Task: estimate the SCAN result for silica in Pna2_1, no. 33 (under biaxial strain of +3% in the (001) plane) (remark: doubtful).
Answer: hole mass (harmonic mean over directions) 1.764 m_e

Q: What does r2SCAN give for InGa2N3 in P63mc (+3% uniaxial strain along [11-20])?
A: The lattice constant a is 3.303 Å, the lattice constant c is 16.16 Å, the density is 6.322 g/cm³, the mean distance to the nearest neighbour is 1.976 Å, the shortest distance from Ga to its first shell of neighbours is 1.930 Å and the longest distance from Ga to its first shell of neighbours is 2.025 Å.

Task: estimate the r2SCAN result for YbZrWO6 in P4mm, no. 99.
Answer: density of states within about 0.2 eV of the Fermi level 0.625 states/eV per atom

As measured, Cs2AgInBr6 (Fm-3m) at ambient pressure has an optical gap of 2.36 eV (powder, diffuse reflectance).
Q: What does PBEsol give for cubic double perovskite cesium silver indium bromide (external pressure of 3 GPa)?
A: The calculated band gap is 0.00 eV.

Q: What does SevenNet-l3i5 (machine-learned potential) give for InAl2GaN3Sb in P1, no. 1?
A: The shear modulus (Hill average) is 24.93 GPa, the Young's modulus (Hill average) is 65.97 GPa, the Poisson's ratio (Hill average) is 0.323, the longitudinal speed of sound in a polycrystal is 4.317 km/s, the transverse speed of sound in a polycrystal is 2.207 km/s and the elastic Debye temperature is 290.2 K.

Q: What does PBE give for Pb4AlGa3Si4H4 in P3m1, no. 156?
A: The density of states within about 0.4 eV of the Fermi level is 0.173 states/eV per atom.

Task: estimate the PBEsol result for Cr4S3Se3 in R3, no. 146 (+0.8% [0001] uniaxial strain).
Answer: magnetic moment 0.00 μB per atom

Q: What does PET-OMAD-S (machine-learned potential) give for TiWAl6 in P4/mmm, no. 123 (under biaxial strain of -1.6% in the (001) plane)?
A: The volume is 14.7 Å³ per atom.

Task: estimate the LAK result for SnSb2P2I2 in R3m (remark: doubtful: it includes the strain energy of another functional's geometry).
Answer: formation energy 0.14 eV per atom

As measured, PbBi2Te4 (trigonal, R-3m) has a density of 7.92 g/cm³.
Q: What does PBE give for PbBi2Te4 in I-4m2?
A: The density is 7.247 g/cm³, the mean distance to the nearest neighbour is 3.145 Å, the lattice constant a is 6.383 Å, the lattice constant c is 12.77 Å and the mean distance from the Pb site to its 6 nearest neighbours is 3.216 Å.

Task: estimate the rSCAN result for PbSi5 in P3m1, no. 156 (remark: doubtful: it includes the strain energy of another functional's geometry).
Answer: formation energy 0.26 eV per atom

Task: estimate the PBEsol result for Zr3TiGaAl3 in Pm (remark: doubtful: it includes the strain energy of another functional's geometry).
Answer: formation energy -0.45 eV per atom

Task: estimate the PBEsol result for Zr3TiO8 in I-42m, no. 121.
Answer: lattice constant a 5.025 Å, lattice constant c 10.38 Å, density 5.694 g/cm³, mean distance to the nearest neighbour 1.980 Å, shortest distance from O to its first shell of neighbours 1.854 Å and longest distance from O to its first shell of neighbours 2.191 Å

Q: What does PBEsol give for InGaAlN3 in P3m1 (+2.4% uniaxial strain along [0001])?
A: The volume is 12.6 Å³ per atom.

Q: What does HSE06 give for ScGaAs2 in P3m1, no. 156?
A: The calculated band gap is 1.39 eV.

Q: What does r2SCAN give for AlInGa6Sb6As2 in Imm2 (-2.4% uniaxial strain along [010], other dimensions held)?
A: The energy relative to the unstrained cell is 5.319 meV/atom and the uniaxial stress, positive in tension is -2.612 GPa.

Task: estimate the rSCAN result for Ta2NbGe3 in P-3m1, no. 164.
Answer: formation energy 0.00 eV per atom

Q: What does r2SCAN give for HfNbCN in R3m, no. 160 (under biaxial strain of +4.5% in the (0001) plane)?
A: The density of states within about 0.2 eV of the Fermi level is 0.345 states/eV per atom and the mean Fermi velocity is 6.670 10⁵ m/s.

Q: What does rev-vdW-DF2 give for rock-salt magnesium sulfide in Fm-3m, no. 225?
A: The calculated band gap is 2.78 eV.

Q: What does revTPSS give for Ge2InSbS5 in R3m (remark: doubtful: it includes the strain energy of another functional's geometry)?
A: The formation energy is -0.30 eV per atom.

Q: What does PBE give for NiHI in P6_3/mmc, no. 194 (+0.75% [0001] uniaxial strain)?
A: The volume is 18.2 Å³ per atom.

Q: What does EAM (force field) give for FeCoNi2 in Cmmm, no. 65?
A: The volume is 11.1 Å³ per atom.

Task: estimate the PBE0@PBE result for LaYAlGaO6 in R3, no. 146.
Answer: calculated band gap 6.97 eV

Q: What does PBEsol give for Al4P2AsSb in Pmm2 (at 8 GPa)?
A: The longest distance from Sb to its first shell of neighbours is 2.540 Å and the change in volume is -8.653 %.

Task: estimate the HSE06 result for a sheet of Pt2OTe (remark: doubtful: this k-mesh is coarse for a metal).
Answer: work function 4.88 eV

Q: What does PBE+D3 give for otavite (CdCO3) in R-3c (-3.6% biaxial strain in the (10-10) plane, other dimensions held)?
A: The calculated band gap is 3.17 eV.

Task: estimate the LDA result for CrMoO6 in P4212 (on the lattice of WMoO6) (remark: doubtful).
Answer: mean distance to the nearest neighbour 1.748 Å and mean distance from the Cr site to its 5 nearest neighbours 1.785 Å

When LiSi (I41/a) is measured, the volume is 15.70 Å³/atom (293 K, diffraction).
Q: What does r2SCAN give for lithium monosilicide in Fd-3m, no. 227?
A: The volume is 15.1 Å³ per atom.

Q: What does PBEsol give for CdSnO3 in C2/m (-2.4% biaxial strain in the (100) plane, other dimensions held)?
A: The mean distance to the nearest neighbour is 2.044 Å, the shortest distance from O to its first shell of neighbours is 1.978 Å and the longest distance from O to its first shell of neighbours is 2.339 Å.

Q: What does PBE give for Sr2TlAsI2 in P-6m2, no. 187 (under biaxial strain of +0.75% in the (0001) plane)?
A: The energy relative to the unstrained cell is 0.556 meV/atom and the mean in-plane stress, positive in tension is 0.351 GPa.

Q: What does PBE give for HfZr3O8 in I-42m?
A: The volume is 11.5 Å³ per atom.

Task: estimate the PET-OMat-S (machine-learned potential) result for Pt3Au in Pm-3m, no. 221 (remark: without LO-TO splitting).
Answer: highest zone-center phonon 170 cm⁻¹